Calculations on hafnium tetrachloride (P2/c, no. 13) with r²SCAN (remark: doubtful) yield a hole effective mass (harmonic mean over directions) of 1.724 mₑ. Calculations on Co1 Fe2 Ni1 (P-6m2, no. 187) with PBE yield a V/N of 11 Å³/atom. Calculations on iron monoboride (Cmcm, no. 63) with PBE yield a mass per unit volume of 6.916 g/cm³, a mean distance to the closest neighbouring atom of 1.971 Å, a lattice parameter a of 2.890 Å, a lattice parameter b of 7.516 Å, a lattice parameter c of 2.947 Å and an average distance d_avg from Fe to the 7 nearest atoms of 2.144 Å. Measurements on it find a = 2.951, b = 7.564, c = 2.953 Å (powder, X-ray diffraction, on the paper's own axes). Measurements on FeB (Pnma) find a density of 6.71 g/cm³ (X-ray density). Calculations on Cd1 Hg1 Se2 Te2 Zn2 (Pmm2, no. 25) (m/n superlattice, m = 1, n = 1) with PET-OMat-S+D3(BJ) (machine-learned potential) yield a V/N of 29 Å³/atom.